CrNiF6 (space group R-3), -3% biaxial strain in the (0001) plane by r2SCAN0 → magnetic moment 0.0 μB/atom
anti-ThCr2Si2-type Gd2BiO2 by EV93 → magnetic moment 2.8 μB/atom
CaAg2CuF8 (space group I-4, tetragonal) by DFT-LDA → magnetic moment 0.0 μB/atom
Mn2CuGe (space group P4/mmm, tetragonal), up-up-down-down antiferromagnetic order by AM05 → magnetic moment 0.0 μB/atom
CoNi4Cu3 (space group P2/m, monoclinic), (001)-plane biaxial strain: +2%, cell clamped out of plane by WC → magnetic moment 0.4 μB/atom
Gd4BiSbN4 (space group P4/mmm) by r²SCAN → magnetic moment 2.5 μB/atom
ZrMn6Ge6 (space group P6/mmm, hexagonal), 120° spin structure by GGA-PBEsol → magnetic moment 0.0 μB/atom
Gd4BiSbO4 (space group P4/mmm, tetragonal) by GGA-PBEsol → magnetic moment 2.8 μB/atom
Mn2AlZn (space group P4/mmm, tetragonal) by WC → magnetic moment 1.3 μB/atom
CoPd4 (space group I4/mmm, tetragonal), moments aligned ↑↑↓ by r²SCAN → magnetic moment 0.3 μB/atom
MnN2Se2 (space group P-3m1, trigonal), +3% (0001) biaxial strain by vdW-DF2 → magnetic moment 0.6 μB/atom
Zr4VC4 (space group I4/m, tetragonal) by r²SCAN → magnetic moment 0.1 μB/atom
WIrCoCu (space group F-43m, cubic) by PBEsol+SOC (remark: doubtful) → magnetic moment 0.3 μB/atom
MnBiO3 (space group Pm-3m, cubic) by HSE → magnetic moment 0.8 μB/atom [measured: MnBiO3 (C2/c): net moment 0.78 μB/atom (at 5 K)]
Mo4CrMn3 (space group P4/mmm), +3% biaxial strain in the (001) plane, other dimensions held by mBEEF (remark: doubtful) → magnetic moment 0.6 μB/atom
Co2IrNi (space group P4/mmm, tetragonal) by r²SCAN → magnetic moment 1.4 μB/atom